Simulation summary

Within PBE+D3(BJ), monoclinic Mo4ReS10 (Cm, #8) is found to have an a-axis lattice constant of 12.14 Å, a b of 3.138 Å, a cell parameter along the c axis of 14.02 Å, a density of 5.785 g/cm³, an average nearest-neighbour interatomic distance of 2.395 Å and a conventional-cell β of 106.7 °.

cubic BaTaO3 (Pm-3m, #221) was studied in SevenNet-0 (machine-learned potential), where its mean atomic volume equals 14.2 Å^3/atom.

Within SCAN, Ta2N (P-31m) (remark: doubtful: it includes the strain energy of another functional's geometry) is found to have a ΔHf of -0.97 eV atom⁻¹. In the lab, it shows a formation enthalpy of -270.7 kJ/mol, or -0.9352 eV/atom (298.15 K, combustion bomb calorimetry).

Within PBEsol, monoclinic In2Al3As5 (C2, #5) is found to have a directional harmonic mean hole mass ⟨1/mh*⟩⁻¹ of 0.154 m_0.

Within PBE, LiSiNO (Pca21) is found to have a mean atomic volume of 10.0 Å^3/atom.

The (001) surface of SiSn (Pmma) (6.1 Å film, hydrogen-capped) was studied in PBE+D3(BJ)+SOC (remark: doubtful: it includes the strain energy of another functional's geometry), where its excess energy per unit surface area vs. the bulk and free H2 molecules equals 1.012 J m-2.

Within PBEsol, the neutral nitrogen vacancy (VN) (next to 1 La and 5 Y) in orthorhombic LaY3N4 (Cmmm, #65) (32-atom host supercell) (remark: doubtful: the moment doesn't fit the electron count, so bands are partly filled on this k-mesh) is found to have a net spin magnetization integrated over the cell of 0.556 μ_B and a maximum atom-resolved spin moment of 0.021 μ_B.

Within WC, the orthorhombic Fe3NiP2(100) surface (Pmn2_1, #31) (5.3-Å-thick slab) is found to have a net magnetic moment μ of 0.89 μ_B/atom.

Within MACE-MPA-0 (machine-learned potential), trigonal Ti2TaWCo8 (P3m1, #156) is found to have a ΔHf of -0.20 eV atom⁻¹.

monoclinic AlIn3N2P2 (Cm, #8) was studied in PBE, where its mean atomic volume equals 19.1 Å^3/atom.

trigonal Si5C (P3m1, #156) was studied in PW91, where its density of states within about 0.2 eV of the Fermi energy equals 0.094 states/eV per atom.

Within PBEsol, the neutral silicon vacancy (VSi) (site 2 of 4) in trigonal SnSi2Ge3 (P3m1, #156) (relative to the pure elements, supercell of 48 atoms) is found to have a defect formation energy of 2.31 eV.

A neutral P vacancy in a sheet of FePTe3 (30-atom cell) was studied in PBEsol (remark: doubtful: the moment doesn't fit the electron count, so bands are partly filled on this k-mesh), where its net spin magnetization integrated over the cell equals 3.739 μ_B and its maximum atom-resolved spin moment equals 0.749 μ_B.

The (100) surface of Nb2Mo3 (C2/m) (13.1 Å film) was studied in PBEsol, where its density of states within about 0.2 eV of the Fermi energy equals 0.744 states/eV per atom.

the hexagonal La3ScGe3(11-20) surface (P-6m2, #187) (4.7-Å-thick slab) was studied in vdW-DF2, where its E_vac − EF equals 2.48 eV.

Within PBEsol, the (11-20) surface of 3R-CaSi2 (R-3m) (9.5 Å film) is found to have an E_vac − EF of 3.71 eV.